Computed values

When Al4 As3 Na1 Te2 (space group Amm2, #38) is calculated with HSEsol, the total magnetic moment per atom is 0.00 μB/atom.

We ran r²SCAN on K2 Li1 Sb2 Sc1 (space group P-4m2, #115) and found that its mass density is 3.25 g/cm³, its E_compound − E_competing phases is -49 meV atom⁻¹ and its E_coh per atom is 2.93 eV atom⁻¹.

When Fe3CoP8 (space group P2/m) is calculated with r²SCAN, the mean atomic volume is 12.7 Å³/atom.

We ran r²SCAN on AlF3 (aluminum fluoride) (space group P6322, #182) and found that its mean atomic volume is 9.7 Å³/atom. In experiments on AlF3 (R-3c), the volume is 10.90 Å³/atom (diffraction).

When Cd1 Cu2 La2 (space group P4/mbm, #127) is calculated with GGA-PBE, the formation energy per atom is -0.26 eV atom⁻¹.

We ran r²SCAN on RbHF2·H2O (space group Pc, #7) and found that its formation energy per atom is -1.79 eV atom⁻¹.

We ran r²SCAN on BaP2N4 (space group Ama2) and found that its formation energy per atom is -0.99 eV atom⁻¹.

We ran HSE on Ca2MnO2(OH)3 (space group P-1) and found that its formation energy per atom is -2.02 eV atom⁻¹.

We ran r²SCAN on ZrIrP (space group P-6m2) and found that its formation energy per atom is -1.15 eV atom⁻¹.

We ran r2SCAN+U on BaVSi2O7 (space group I4/m) and found that its mean atomic volume is 13.0 Å³/atom.

We ran PBE+U on Co2 Fe2 Li3 O8 (space group C2/m, #12) and found that its total magnetic moment per atom is 0.00 μB/atom.

We ran r2SCAN+U on Ba4 Ni3 O9 (space group C2, #5) and found that its formation energy per atom is -2.02 eV atom⁻¹.

We ran r²SCAN on Au1 Cs1 Hg1 (space group P4/nmm, #129) and found that its E_compound − E_competing phases is 28 meV atom⁻¹.

We ran GGA-PBE on RbTaF6 (space group P312) and found that its mean atomic volume is 23.4 Å³/atom.

We ran r2SCAN+D4, harmonic on VOF3 (vanadium oxytrifluoride) (space group Imm2, #44) and found that its r2SCAN-calculated lowest optical vibrational frequency at Γ (minus sign for imaginary modes) is 66 cm⁻¹, its r2SCAN wavenumber of the highest optical mode at Γ excluding the non-analytical term is 1070 cm⁻¹, its r2SCAN frequency of the softest cell-doubling mode (imaginary shown as negative) is 41 cm⁻¹, its max. imag. phonon freq. (r2SCAN, listed as negative, 0 if none) is 0 cm⁻¹, its highest phonon frequency calculated with r2SCAN is 1136 cm⁻¹ and its r²SCAN mean phonon frequency is 358 cm⁻¹.

We ran r²SCAN on ordered NbCo2In0.5Ga0.5 (space group R-3m, #166) and found that its mean atomic volume is 13.7 Å³/atom.

When ZnInPS (space group I212121) is calculated with r²SCAN, the total magnetic moment per atom is 0.00 μB/atom.

When Co2 O8 Ta1 W1 (space group P2, #3) is calculated with r2SCAN+U, the maximum local moment m_max is 3.01 Bohr magnetons, the μ_0M is 0.00 T and the energy by which FM order is favored over the best competing order is -13 meV per magnetic atom.

When Mo3P (trimolybdenum phosphide) (space group Pm-3n, #223) is calculated with r²SCAN, the mean atomic volume is 14.3 Å³/atom. Measurements on Mo3P (I-42m) find a volume of 14.46 Å³/atom (173 K, diffraction).

We ran r2SCAN+rVV10 on Cu1 F4 Sr1 (space group I4/mcm, #140) and found that its mass density is 4.52 g/cm³, its E_compound − E_competing phases is -10 meV atom⁻¹ and its E_coh per atom is 4.69 eV atom⁻¹.

We ran r²SCAN on Mn1 P1 Rh1 (space group Pnma, #62) and found that its mass density is 7.82 g/cm³, its E_coh per atom is 4.77 eV atom⁻¹ and its DOS at E_F is 0.364 per eV per atom.

When CsFeTiO4 (space group F-43m) is calculated with r2SCAN+U, the formation energy per atom is -2.44 eV atom⁻¹.

When As2 Cd1 Ge1 Rb1 (space group P-1, #2) is calculated with r2SCAN+rVV10, the total magnetic moment per atom is 0.00 μB/atom.

When Co1 P1 W1 (space group P-62m, #189) is calculated with r²SCAN, the total magnetic moment per atom is 0.22 μB/atom.

When Bi2Ge2PoTe4 (space group P3m1) is calculated with vdW-DF-cx, the mass density is 7.70 g/cm³.

When Ba3N2 (space group R-3c) is calculated with r2SCAN+rVV10, the total magnetic moment per atom is 0.00 μB/atom.

When KBaMnO3 (space group P21/m) is calculated with r2SCAN+U, the maximum local moment m_max is 3.22 Bohr magnetons, the μ_0M is 0.00 T and the energy by which FM order is favored over the best competing order is -3 meV per magnetic atom.

We ran GGA-PBE on Sr1 Tl1 (space group Pm-3m, #221) and found that its total magnetic moment per atom is 0.00 μB/atom.

When Cs2CdBr4 (cesium tetrabromocadmate) (space group Fd-3m, #227) is calculated with GGA-PBE, the total magnetic moment per atom is 0.00 μB/atom.

We ran r²SCAN on Mg2 Pt1 Zr6 (space group P-62m, #189) and found that its total magnetic moment per atom is 0.00 μB/atom.

We ran r2SCAN+rVV10 on Ag1 F6 K1 Pd1 (space group I-4, #82) and found that its E_compound − E_competing phases is 25 meV atom⁻¹.

When Li4GeO4 (space group P-43m) is calculated with r²SCAN, the total magnetic moment per atom is 0.00 μB/atom.